DFT results

crystal, space group, case, experiment, functional, remark, result
MgRhNiIn, F-43m, "(110) surface, 4.4 Å film", -, DFT (PBEsol), -, electronic density of states near the Fermi level (within about 0.2 eV) 0.620 states/eV per atom
KFeO2, I-42d, "Co substituting for Fe, 1 in 8", -, DFT (r2SCAN), -, substitutional energy 1.3 eV
Y2NCl3, Pbcn, "S substituting for Cl (3-fold site), 1 in 12", -, vdW-DF-cx, -, total spin magnetic moment of the cell 1 μ_B; maximum local spin moment 0.457 μ_B
tetragonal Sr4BiTe2Br, "I4/mmm, no. 139", "neutral vacant bromine site, calculated in a cell of 32 atoms", -, DFT (PBEsol), -, total spin magnetic moment of the cell 1 μ_B; maximum local spin moment 0.034 μ_B
MoNiB2, P21/m, "(010) surface, 7.6 Å film", -, DFT (PBEsol), -, E_surf 3.5 J/m^2
hexagonal MgCu2, "P63/mmc, no. 194", -, MgCu2 (Fd-3m): volume 14.42 Å³/atom (diffraction), EAM (force field), -, V/N 15 Å³ per atom
monoclinic HfSnS4, "C2/c, no. 15", -, -, r2SCAN+D3(BJ), -, V/N 23 Å³ per atom
SrNi3Ge2, P63/mmc, "(10-10) surface, 3.5 Å film", -, hybrid DFT (HSE06), doubtful: it includes the strain energy of another functional's geometry, E_surf 1.6 J/m^2
AuAg2, Immm, "(100) surface, 7.1 Å film", -, hybrid DFT (HSE06), doubtful, electronic density of states near the Fermi level (within about 0.2 eV) 0.328 states/eV per atom
monoclinic Sr2SiF8, "C2/m, no. 12", "(0 0 1) slab, slab thickness = 13.1 Å", -, vdW-DF3-opt2, doubtful: it includes the strain energy of another functional's geometry, E_surf 0.6 J/m^2
CrIr2Rh, I4/mmm, "(100) surface, 5.7 Å film", -, DFT-LDA, -, magnetization M 0.4 μ_B/atom
Ta3Nb2W5, P2/m, -, -, MACE-MPA-0 (machine-learned potential), -, V/N 17 Å³ per atom
9R copper, -, -, -, r2SCAN+D3(BJ), -, electronic density of states near the Fermi level (within about 0.2 eV) 0.290 states/eV per atom; average Fermi velocity 10.41 10⁵ m/s
tetragonal GdMn2Si2, "I4/mmm, no. 139", -, -, PBEsol+DMFT, 4f levels left out, calculated band gap 0.0 eV
rhombohedral SrLa3Rh8, "R3m, no. 160", "neutral vacant rhodium site (site 4 of 4), calculated in a cell of 36 atoms", -, r2SCAN+SOC, -, electronic density of states near the Fermi level (within about 0.4 eV) 0.714 states/eV per atom
Mo3S2Se4, Cm, -, -, TPSS, doubtful: it includes the strain energy of another functional's geometry, formation enthalpy -0.7 eV per atom
rhombohedral FrOsF6, "R-3, no. 148", "neutral vacant fluorine site, calculated in a cell of 24 atoms", -, DFT (PBEsol), doubtful, maximum local spin moment 2.010 μ_B
Rb2CdO2, Pbcn, "(001) surface, 6.3 Å film", -, SG4, doubtful: it includes the strain energy of another functional's geometry, E_surf 0.2 J/m^2
Ta4Mo, I4/m, "(100) surface, 7.3 Å film", -, r2SCAN+D3(BJ), -, WF 4.0 eV
rhombohedral antimony phosphide, "R3m, no. 160", "2D sheet, 5-layer slab", -, PBEsol+D3(BJ), -, cleaving energy 1.5 J/m^2
rhombohedral W4Mo3, "R3m, no. 160", -, -, DFT (r2SCAN), -, a-axis lattice constant 4.472 Å; lattice parameter c 19.15 Å; density 15.37 g/cm^3; average nearest-neighbor distance 2.735 Å; minimum distance between any two atoms 2.734 Å
trigonal RhPt4Pd7, "P-3m1, no. 164", "zinc atom occupying a palladium lattice site (site 4 of 4), 3.57% Zn substitution", -, DFT (r2SCAN), -, electronic density of states near the Fermi level (within about 0.4 eV) 1.521 states/eV per atom
SnCSi8, Cm, -, -, GFN1-xTB (tight binding), -, transverse elastic wave velocity in the polycrystal 3.897 km s⁻¹; Debye temperature (elastic) 476.6 K
rocksalt indium phosphide, "Fm-3m, no. 225", "nickel atom occupying an indium lattice site, 1 of 16 replaced", -, DFT (r2SCAN), -, a-axis lattice constant 5.464 Å; average nearest-neighbor distance at the 6-coordinate dopant site 2.382 Å; atomic volume change ΔΩ/Ω0 -1.538 %
orthorhombic ordered Cd0.8Hg0.2S, "Imm2, no. 44", "(0 1 0) slab, slab thickness = 10.3 Å", -, hybrid DFT (HSE06), -, calculated band gap 2.1 eV
rhombohedral Y2Ni2Se, "R-3m, no. 166", -, -, PET-OMat-S (machine-learned potential), -, VRH shear modulus G 29.30 GPa; Hill-averaged Young's modulus 78.33 GPa; elastic modulus C11 122.0 GPa; elastic modulus C12 74.73 GPa; elastic modulus C13 52.81 GPa; elastic modulus C33 117.5 GPa
Ti3Mo2Al2C3, R3m, "neutral Ti vacancy (site 2 of 3), 40-atom cell", -, DFT (PBEsol), -, electronic density of states near the Fermi level (within about 0.4 eV) 0.464 states/eV per atom
rhombohedral LiSnS2, "R-3m, no. 166", "(10-10) slab, slab thickness = 6.5 Å", -, r2SCAN+D3(BJ)-ATM, -, electronic density of states near the Fermi level (within about 0.2 eV) 0.193 states/eV per atom
monoclinic thallium monotelluride, "C2/c, no. 15", "silicon atom occupying a thallium lattice site, 1 of 16 replaced", -, hybrid DFT (HSE06), doubtful, electronic density of states near the Fermi level (within about 0.4 eV) 0.139 states/eV per atom
tetragonal TiTaCo2Al4, "P4mm, no. 99", "zinc atom occupying an aluminum lattice site (next to 4 Co and 4 Ti), 12.5% Zn substitution", -, SCAN+rVV10, -, electronic density of states near the Fermi level (within about 0.4 eV) 0.641 states/eV per atom
RuNi5, Pmmn, "(001) surface, 10.0 Å film", -, DFT (PBEsol), -, magnetization M 0.7 μ_B/atom
PtCu4Ag, C2/m, -, -, PET-OMAD-S (machine-learned potential), -, formation enthalpy 0.0 eV per atom